Q: What does DFT (r2SCAN) give for AlPO4 (space group I-42m)?
A: The modulus of elasticity in shear is 29 GPa and the Young's modulus is 72 GPa.
When AlPO4 (berlinite, P3121) is measured, the shear modulus is 33 GPa (single crystal, 298 K, isotropic average).

Q: What does DFT (r2SCAN) give for Pd2NiFeAs2 (space group P-4m2)?
A: The modulus of elasticity in shear is 29 GPa and the Young's modulus is 81 GPa.

Q: What does DFT (r2SCAN) give for RbLi(NO3)2 (space group Pc)?
A: The modulus of elasticity in shear is 7 GPa and the Young's modulus is 18 GPa.

Task: estimate the DFT (r2SCAN) result for Fe12BaO19 (space group P63mc).
Answer: modulus of elasticity in shear 76 GPa and Young's modulus 197 GPa
Experiment gives Fe12BaO19 (P63/mmc) a Young's modulus of 152 GPa (298 K, isotropic material).

Task: estimate the DFT-PBEsol result for Ni11Sb (space group P-3m1).
Answer: modulus of elasticity in shear 84 GPa and Young's modulus 222 GPa

Q: What does r²SCAN+U give for Cu6LuO8 (space group Pm-3)?
A: The modulus of elasticity in shear is 30 GPa and the Young's modulus is 84 GPa.

Task: estimate the DFT (r2SCAN) result for Zr3I4Br2 (space group P31m).
Answer: modulus of elasticity in shear 9 GPa and Young's modulus 22 GPa

Task: estimate the DFT (r2SCAN) result for V3Mn6AlSi2 (space group Immm).
Answer: modulus of elasticity in shear 75 GPa and Young's modulus 184 GPa

Task: estimate the r²SCAN+rVV10 result for PdCd (space group P4/mmm).
Answer: modulus of elasticity in shear 49 GPa and Young's modulus 132 GPa

Q: What does DFT (r2SCAN) give for TiNbMn4Sb2 (space group P4/mmm)?
A: The modulus of elasticity in shear is 36 GPa and the Young's modulus is 91 GPa.

Task: estimate the r²SCAN+rVV10 result for ZrF4 (space group Cmme).
Answer: modulus of elasticity in shear 45 GPa and Young's modulus 113 GPa

Task: estimate the DFT (r2SCAN) result for α-MoB.
Answer: modulus of elasticity in shear 216.9 GPa and Young's modulus 533 GPa
In experiments on it, the Young's modulus is 345 GPa (α, 298 K).

Task: estimate the DFT (r2SCAN) result for GaFe3Ta2 (space group R-3m).
Answer: modulus of elasticity in shear 115 GPa and Young's modulus 286 GPa

Task: estimate the DFT (r2SCAN) result for Mn2Co3Ga (space group R-3m).
Answer: modulus of elasticity in shear 79 GPa and Young's modulus 200 GPa

Task: estimate the r²SCAN+rVV10 result for MgSn18S41 (space group P1).
Answer: modulus of elasticity in shear 15 GPa and Young's modulus 37 GPa

Q: What does DFT (r2SCAN) give for Mn3Nb2Zr2 (space group P6/mmm)?
A: The modulus of elasticity in shear is 77 GPa and the Young's modulus is 190 GPa.

Q: What does r²SCAN+rVV10 give for Ga3In8AuCs8 (space group R-3c)?
A: The modulus of elasticity in shear is 8 GPa and the Young's modulus is 21 GPa.

Task: estimate the r²SCAN+rVV10 result for NbS3-HP (space group P21/m).
Answer: modulus of elasticity in shear 32 GPa and Young's modulus 79 GPa

Task: estimate the DFT (r2SCAN) result for Al6Mn6NbSi8 (space group C2).
Answer: modulus of elasticity in shear 105 GPa and Young's modulus 245 GPa

Task: estimate the r²SCAN+U result for Ni3Mg4CuO8 (space group C2/m).
Answer: modulus of elasticity in shear 106 GPa and Young's modulus 267 GPa

Q: What does DFT (r2SCAN) give for ilmenite-type SnCaO3?
A: The modulus of elasticity in shear is 61 GPa and the Young's modulus is 160 GPa.
When SnCaO3 (Pnma) is measured, the shear modulus is 88 GPa (powder, ultrasonic interferometry).

Q: What does DFT (r2SCAN) give for orthorhombic perovskite InLaO3?
A: The modulus of elasticity in shear is 63 GPa and the Young's modulus is 167 GPa.

Task: estimate the DFT (r2SCAN) result for HfZr3Re6Zn2 (space group P3m1).
Answer: modulus of elasticity in shear 69 GPa and Young's modulus 186 GPa

Task: estimate the DFT (r2SCAN) result for IrMnB (space group Amm2).
Answer: modulus of elasticity in shear 97 GPa and Young's modulus 253 GPa

Q: What does DFT (r2SCAN) give for MoMg3O6 (space group R3)?
A: The modulus of elasticity in shear is 79 GPa and the Young's modulus is 202 GPa.

Q: What does r²SCAN+U give for CrSiO3 (space group Fmmm)?
A: The modulus of elasticity in shear is 57 GPa and the Young's modulus is 143 GPa.

Q: What does DFT (r2SCAN) give for AlN (space group P63/mmc)?
A: The modulus of elasticity in shear is 200 GPa and the Young's modulus is 480 GPa.
Experimentally, AlN (P63mc) has a shear modulus of 131 GPa and a Young's modulus of 310 GPa (ceramic, 99.8% pure).

Task: estimate the DFT (r2SCAN) result for NiCrO4 (space group Cmcm).
Answer: modulus of elasticity in shear 57 GPa and Young's modulus 140 GPa

Task: estimate the DFT (r2SCAN) result for AgCsI2 (space group C2/c).
Answer: modulus of elasticity in shear 3 GPa and Young's modulus 8 GPa

Task: estimate the r²SCAN+rVV10 result for CaSnGe2Se4 (space group P4/mmm).
Answer: modulus of elasticity in shear 35 GPa and Young's modulus 87 GPa

Task: estimate the r²SCAN+U result for Rh2Ga2MnCu3O9 (space group P-6m2).
Answer: modulus of elasticity in shear 48 GPa and Young's modulus 133 GPa

Q: What does r²SCAN+U give for CoAcO3 (space group Pm-3m)?
A: The modulus of elasticity in shear is 98 GPa and the Young's modulus is 249 GPa.